WMo2N3 (P-6m2), +2% biaxial strain in the (11-20) plane / PBEsol / average DOS within approximately ±0.4 eV of the Fermi level: 0.486 states/eV per atom / ΔE vs. the undeformed cell: 18.66 meV per atom / mean biaxial stress (tension positive): 14.84 GPa
Ti8Al4CN3 (P-3m1), -2% biaxial strain in the (0001) plane / r2SCAN / average DOS within approximately ±0.4 eV of the Fermi level: 0.417 states/eV per atom / ΔE vs. the undeformed cell: 12.02 meV per atom / mean biaxial stress (tension positive): -7.594 GPa
TiNbSi4 (P21/m), on the lattice of TiVSi4 / WC / average DOS within approximately ±0.4 eV of the Fermi level: 0.390 states/eV per atom
CsCl-type MnZn, -1.6% biaxial strain in the (001) plane / optB88-vdW / average DOS within approximately ±0.4 eV of the Fermi level: 0.684 states/eV per atom / highest spin moment of any atom: 3.275 μB; vs experiment: unstrained Mn0.50Zn0.50 (alloy, β1, CsCl type, Pm-3m): ordered moment 3.4 μB (for Mn, canted, total Mn moment, neutron diffraction)
SiWO5 (Pmma) / PBE (remark: doubtful) / average DOS within approximately ±0.4 eV of the Fermi level: 0.152 states/eV per atom
Au3Cu5Sn8 (Pm) / LDA+SOC / average DOS within approximately ±0.4 eV of the Fermi level: 0.329 states/eV per atom
ZrNb2H4 (I41/a) / PBEsol / average DOS within approximately ±0.4 eV of the Fermi level: 0.444 states/eV per atom
Hf2WTiO8 (Cmmm) / PBE (remark: doubtful) / average DOS within approximately ±0.4 eV of the Fermi level: 0.509 states/eV per atom
WTa3STe7 (Pm) / r2SCAN+rVV10 / average DOS within approximately ±0.4 eV of the Fermi level: 0.502 states/eV per atom
TaNb3S8 (P2/m), -1% biaxial strain in the (001) plane / PBE+D3(BJ) / average DOS within approximately ±0.4 eV of the Fermi level: 0.462 states/eV per atom / ΔE vs. the undeformed cell: 2.546 meV per atom / mean biaxial stress (tension positive): -2.020 GPa
Ga2NAs (Cm) / r2SCAN / average DOS within approximately ±0.4 eV of the Fermi level: 0.054 states/eV per atom
Ti3MoS7Se (P3m1) / r2SCAN / average DOS within approximately ±0.4 eV of the Fermi level: 0.226 states/eV per atom
V10Sn3Si3 (P-62m), -3.6% biaxial strain in the (10-10) plane / PBE / average DOS within approximately ±0.4 eV of the Fermi level: 0.788 states/eV per atom
Ta3NbS10 (Pmm2) / PBE / average DOS within approximately ±0.4 eV of the Fermi level: 0.337 states/eV per atom
Ti5Cr2N7 (C2/m), C2/m order with 33% unlike pairs / revPBE / average DOS within approximately ±0.4 eV of the Fermi level: 0.442 states/eV per atom / spin polarization P close to the Fermi level: -0.21 % / highest spin moment of any atom: 1.837 μB
Al3B3N4As2 (P3m1) / rVV10 / average DOS within approximately ±0.4 eV of the Fermi level: 0.128 states/eV per atom
Cr3CuN (Pm-3m) / PBE (remark: doubtful: a missing or small moment may come from starting with too little spin, or none) / average DOS within approximately ±0.4 eV of the Fermi level: 1.236 states/eV per atom
Ti2TaNbO8 (Pm), +2.4% biaxial strain in the (100) plane, other dimensions held / PBEsol (remark: doubtful) / average DOS within approximately ±0.4 eV of the Fermi level: 0.514 states/eV per atom
tetragonal Be12Ti, +2.25% biaxial strain in the (100) plane / PBE / average DOS within approximately ±0.4 eV of the Fermi level: 0.229 states/eV per atom / mean biaxial stress (tension positive): 7.179 GPa
GeSi6C6Sn (R3m), -1% uniaxial strain along [11-20] / PBE / average DOS within approximately ±0.4 eV of the Fermi level: 0.129 states/eV per atom / ΔE vs. the undeformed cell: 0.933 meV per atom / uniaxial stress σ (positive in tension): -2.959 GPa
VTaO4 (I41md), +2% biaxial strain in the (001) plane, other dimensions held / LDA / average DOS within approximately ±0.4 eV of the Fermi level: 0.391 states/eV per atom / spin polarization P close to the Fermi level: 89.36 % / highest spin moment of any atom: 1.729 μB
IrCo (R-3m), -1.6% biaxial strain in the (0001) plane / WC / average DOS within approximately ±0.4 eV of the Fermi level: 1.262 states/eV per atom / highest spin moment of any atom: 1.379 μB
Sn2Si6C7Ge (P3m1), -3% biaxial strain in the (0001) plane, other dimensions held / PBEsol / average DOS within approximately ±0.4 eV of the Fermi level: 0.137 states/eV per atom / ΔE vs. the undeformed cell: 29.97 meV per atom / mean biaxial stress (tension positive): -13.42 GPa
TaC (P63mc) / PBEsol / average DOS within approximately ±0.4 eV of the Fermi level: 0.423 states/eV per atom
ZrMn6Sn6 (P6/mmm) / r2SCAN (remark: doubtful: the average over energy may be far from the value at the Fermi level itself, and can even change the other way) / average DOS within approximately ±0.4 eV of the Fermi level: 0.507 states/eV per atom / spin polarization P close to the Fermi level: 0.89 %
Hf3CN2 (P6322), +2.4% biaxial strain in the (0001) plane / PBEsol / average DOS within approximately ±0.4 eV of the Fermi level: 0.300 states/eV per atom / ΔE vs. the undeformed cell: 25.90 meV per atom / mean biaxial stress (tension positive): 14.37 GPa
Si3C2Ge (Cmc21), at 4 GPa / GFN1-xTB (tight binding) (remark: doubtful: it relaxed to a cell whose proportions differ from the given one's by over 8%) / average DOS within approximately ±0.4 eV of the Fermi level: 0.287 states/eV per atom
HfSn3Se8 (Pm-3m), at 8 GPa / RPBE / average DOS within approximately ±0.4 eV of the Fermi level: 0.641 states/eV per atom
Hf5TiN6 (P-3m1) / WC / average DOS within approximately ±0.4 eV of the Fermi level: 0.318 states/eV per atom
half-Heusler MnPdSb (F-43m), spins ferromagnetic / PBEsol / average DOS within approximately ±0.4 eV of the Fermi level: 0.310 states/eV per atom / spin polarization P close to the Fermi level: 47.23 % / highest spin moment of any atom: 3.932 μB; vs experiment: MnPdSb (F-43m): ordered moment 3.95 μB (for Mn, XMCD sum rules)
HgBa2Ca2Zn3O8 (P4/mmm), +0.8% uniaxial strain along [100] / PBEsol / average DOS within approximately ±0.4 eV of the Fermi level: 0.132 states/eV per atom / ΔE vs. the undeformed cell: 0.237 meV per atom / uniaxial stress σ (positive in tension): 0.746 GPa
TiV2NbO8 (Cmmm) / PBE / average DOS within approximately ±0.4 eV of the Fermi level: 0.447 states/eV per atom / spin polarization P close to the Fermi level: 91.29 % / highest spin moment of any atom: 1.352 μB